We ran r2SCAN+rVV10 on triclinic Au7 F48 Ge1 Sb7 Tc1 in P1, No. 1 and found that its formation energy is -2.01 eV/atom.

We ran r2SCAN on brookite TiO₂ in Pbca, No. 61 and found that its magnetic moment is 0.00 μB/atom.

When tetragonal Hf2 O6 Zr1 in P4₂/mnm, No. 136 is calculated with HSE06, the theoretical least direct gap is 5.52 eV, the theoretical band gap with spin-orbit coupling is 5.52 eV, the density is 7.94 g/cm³ and the energy above competing phases is 39 meV/atom.

When NiRuAl2 in Fm-3m is calculated with r2SCAN, the magnetic moment is 0.00 μB/atom.

We ran r2SCAN on the (211) facet of cubic C4 Pb1 Si3 in P4̄3m, No. 215 (remark: may be polar) and found that its surface energy is 1.95 J/m2.

When triclinic Ca2 O8 Zr3 in P1̄, No. 2 is calculated with r2SCAN, the magnetic moment is 0.00 μB/atom.

We ran r2SCAN on the (110) facet of cubic Al2 Li1 Rh1 in Fm3̄m, No. 225 and found that its surface energy is 1.43 J/m2.

We ran r2SCAN on C40 NbSi2 in P6222 and found that its volume is 14.6 Å³/atom. In the lab, it shows a volume of 14.60 Å³/atom (diffraction).

When orthorhombic Ge2 Se3 Zn1 in Pmmn, No. 59 is calculated with r2SCAN, the density is 4.99 g/cm³, the energy above competing phases is 69 meV/atom and the cohesive energy is 3.17 eV/atom.

When RbNaCaLu4O8 in Cmc21 is calculated with r2SCAN, the bulk modulus is 113 GPa.

When NaMgSb in P4/nmm is calculated with r2SCAN+rVV10, the formation energy is -0.64 eV/atom.

We ran r2SCAN on Ni4In2RhSbO12 in R3 and found that its formation energy is -1.30 eV/atom.

We ran r2SCAN on orthorhombic Au9 Ca2 Sn1 Zn2 in C222, No. 21 and found that its magnetic moment is 0.00 μB/atom.

We ran r2SCAN on Sc4TaC4 in C2/m (remark: the magnetic order is undecided) and found that its largest atomic moment is 0.07 μB, its magnetisation is 0.09 T and its size of the spin polarisation at Fermi level is 10 %.

We ran r2SCAN on the (201) facet of orthorhombic Be11 Cu1 Se12 in Fdd2, No. 43 (remark: perhaps lowered by a distortion) and found that its surface energy is 0.17 J/m2.

When SrCu2O2 in I41/amd is calculated with r2SCAN+rVV10, the magnetic moment is 0.00 μB/atom.

We ran r2SCAN on orthorhombic Ba2 O5 Ti1 in P2₁2₁2₁, No. 19 and found that its shear modulus is 35 GPa and its Young's modulus is 89 GPa.

When MgPdO3 in R-3 is calculated with HSE06, the theoretical band gap is 3.35 eV.

When tetragonal Br3 Cs4 Hg1 in P4/mmm, No. 123 is calculated with r2SCAN+rVV10, the shear modulus is 8 GPa and the Young's modulus is 21 GPa.

We ran r2SCAN on rhombohedral Hf1 N5 Ti4 in R3̄m, No. 166 and found that its magnetic moment is 0.00 μB/atom.

We ran r2SCAN on trigonal B1 Cl2 Fe3 Mn1 Te2 in P3m1, No. 156 and found that its bulk modulus is 26 GPa.

We ran r2SCAN on GdTiTaO6 in P212121 and found that its formation energy is -3.46 eV/atom.

When tetragonal Lu2 O4 S5 Th1 Zn4 in I4̄m2, No. 119 is calculated with r2SCAN, the volume is 18.3 Å³/atom.

We ran r2SCAN+rVV10 on the (010) surface of PbSn(PO4)2 in P21/c and found that its semilocal electron affinity is 3.58 eV and its semilocal ionisation energy is 8.34 eV.

When monoclinic Ag5 Fe4 Ga3 Se12 in C2, No. 5 is calculated with r2SCAN, the bulk modulus is 58 GPa.

When Ta2W2C3N in Cmm2 is calculated with r2SCAN, the density is 15.04 g/cm³, the energy above competing phases is 133 meV/atom, the cohesive energy is 7.90 eV/atom and the states at Fermi level is 0.41 per eV per atom.

We ran r2SCAN on triclinic Ca1 O5 Pd2 in P1̄, No. 2 and found that its volume is 13.0 Å³/atom.

We ran r2SCAN on cubic Be1 Co1 Ge1 Ni1 in F4̄3m, No. 216 and found that its density is 7.92 g/cm³, its energy above competing phases is 54 meV/atom, its cohesive energy is 4.50 eV/atom and its states at Fermi level is 0.22 per eV per atom.

We ran HSE06 on rhombohedral Cd1 S3 Sc2 Se1 in R3̄m, No. 166 and found that its theoretical band gap is 1.73 eV.

When NaMgZn2GaO5 in P21 is calculated with HSE06, the theoretical least direct gap is 3.73 eV.

When cubic Cu7 O12 Y1 in Im3̄, No. 204 is calculated with r2SCAN, the bulk modulus is 210 GPa.

When AgAu2Al3O6 in Cmcm is calculated with r2SCAN, the formation energy is -2.13 eV/atom.